{"formula": "CdZn3S3Se(010) slab", "sg": "Cm, monoclinic", "case": "5.9 Å thick", "xc": "DFT-LDA", "calculated band gap Eg [eV]": 2.21}
{"formula": "Pb4SnSe3S2", "sg": "Cm, monoclinic", "xc": "HSE06 hybrid DFT", "calculated band gap Eg [eV]": 0.39}
{"formula": "BiSb3Se4Te2", "sg": "Cm, monoclinic", "case": "2D slab, 1L nanosheet", "xc": "rVV10", "calculated band gap Eg [eV]": 0.79}
{"formula": "MgCdZn3Te5", "sg": "Imm2, orthorhombic", "xc": "WC", "calculated band gap Eg [eV]": 1.21}
{"formula": "Cs2CdPbO4", "sg": "P2/m", "xc": "DFT (PBEsol)", "calculated band gap Eg [eV]": 0.93}
{"formula": "TiMo3Ga2C2", "sg": "P3m1", "case": "(11-20) surface, 6.1 Å film", "xc": "DFT-LDA", "calculated band gap Eg [eV]": 0.00}
{"formula": "VSn", "case": "thin (10-11)-oriented layer, approximately 8 Å thick, with Ge on the outermost Sn sites", "xc": "DFT (PBEsol)", "calculated band gap Eg [eV]": 0.00}
{"formula": "Mg2Pb3Se3Te2", "sg": "Imm2, orthorhombic", "xc": "HSE06 hybrid DFT", "calculated band gap Eg [eV]": 1.33}
{"formula": "RbLi2F3(100) slab", "sg": "I4/mmm, tetragonal", "case": "5.8 Å thick", "xc": "HISS", "calculated band gap Eg [eV]": 8.34}
{"formula": "Ru5Ni2", "sg": "R-3m, rhombohedral", "xc": "HSE03", "calculated band gap Eg [eV]": 0.00}
{"formula": "Ni2CuIn2", "case": "thin (11-20)-oriented layer, thickness: approx. 8 Å, indexing: ordered cell, substitution: Sn for outermost In", "xc": "HISS", "calculated band gap Eg [eV]": 0.00}
{"formula": "Ta3W2Mo(11-20) slab", "sg": "P3m1, trigonal", "case": "6.8 Å thick", "xc": "HSE06 hybrid DFT", "calculated band gap Eg [eV]": 0.00}
{"formula": "Ta2NbSe6H3", "sg": "Cm, monoclinic", "xc": "GW (G0W0 from r2SCAN)", "calculated band gap Eg [eV]": 2.43}
{"formula": "Rb2ZrCl4Br2", "sg": "I4/m, tetragonal", "xc": "RS-DDH", "calculated band gap Eg [eV]": 5.97, "expt.": "Rb2ZrCl4Br2 (alloy, Fm-3m): optical gap 3.78 eV (optical band gap)"}
{"formula": "NiFe", "case": "thin (110)-oriented layer, thickness ≈ 9 Å, indexed as {100} in the underlying cubic cell, Cu substituted for the outermost Fe", "xc": "DFT (PBEsol)", "calculated band gap Eg [eV]": 0.00}
{"formula": "La4GaSb(100) slab", "sg": "C2/c, monoclinic", "case": "12.3 Å thick", "xc": "HSE06 hybrid DFT", "calculated band gap Eg [eV]": 0.00}
{"formula": "AuIn", "case": "thin (001)-oriented layer, thickness ≈ 13 Å", "xc": "HISS+SOC", "calculated band gap Eg [eV]": 0.00}
{"formula": "AlBAs2(11-20) slab", "sg": "R3m, rhombohedral", "case": "9.2 Å thick", "xc": "DFT-LDA", "calculated band gap Eg [eV]": 0.47}
{"formula": "RbSb", "sg": "P212121", "case": "(001) surface, 12.7 Å film", "xc": "TM", "calculated band gap Eg [eV]": 0.92, "expt.": "bulk RbSb (P212121): band gap 0.88 eV"}
{"formula": "Pb2SnSTe2", "sg": "P-3m1", "case": "(11-20) surface, 6.6 Å film", "xc": "vdW-DF2", "calculated band gap Eg [eV]": 0.00}
{"formula": "CsCuF3", "sg": "P4/mbm", "case": "(100) surface, 9.7 Å film", "xc": "HSE06 hybrid DFT", "calculated band gap Eg [eV]": 3.59}
{"formula": "Zr2Ti2SeS7", "sg": "Cm, monoclinic", "xc": "HSE06+D3(BJ)", "calculated band gap Eg [eV]": 0.98}
{"formula": "MnRh3Ga2(11-20) slab", "sg": "P-3m1, trigonal", "case": "6.3 Å thick", "xc": "HSE06 hybrid DFT", "calculated band gap Eg [eV]": 0.00}
{"formula": "Rb2SiF6 (rubidium hexafluorosilicate)", "sg": "Fm-3m, cubic", "case": "(110)-oriented surface, 5.9 Å thick", "xc": "HSE06@PBE", "calculated band gap Eg [eV]": 8.63}
{"formula": "Rh3Sn", "sg": "I4/mmm", "xc": "DFT (PBEsol)", "calculated band gap Eg [eV]": 0.00}
{"formula": "alpha-vanadium pentoxide(100) slab", "case": "7.1 Å thick", "xc": "HSEsol", "calculated band gap Eg [eV]": 3.46, "expt.": "bulk V2O5 (orthorhombic alpha-V2O5, Pmmn): optical gap 2.47 eV (powder, UV-Vis absorption)"}
{"formula": "NbRhPt3", "case": "thin (001)-oriented layer, ~8 Å thick ({110} of the parent tetragonal lattice)", "xc": "HSEsol", "calculated band gap Eg [eV]": 0.00}
{"formula": "Cs2N3Br(100) slab", "sg": "P4/mbm, tetragonal", "case": "6.3 Å thick", "xc": "HSEsol", "calculated band gap Eg [eV]": 4.83}
{"formula": "CdZn3Se2Te2(11-20) slab", "sg": "R3m, rhombohedral", "case": "4.2 Å thick", "xc": "HSE06 hybrid DFT", "calculated band gap Eg [eV]": 3.10}
{"formula": "BiSe2 (bismuth diselenide)", "sg": "C2/m, monoclinic", "case": "2D slab, 2L", "xc": "HSE06+D3", "calculated band gap Eg [eV]": 1.60}
{"formula": "TiIr2RhAl4(11-20) slab", "sg": "R-3m, rhombohedral", "case": "8.5 Å thick", "xc": "HISS", "remark": "not the ground state", "calculated band gap Eg [eV]": 0.00}
{"formula": "CuAsSe", "sg": "Pnma", "case": "(100) surface, 5.8 Å film", "xc": "HSE06 hybrid DFT", "remark": "doubtful", "calculated band gap Eg [eV]": 0.32}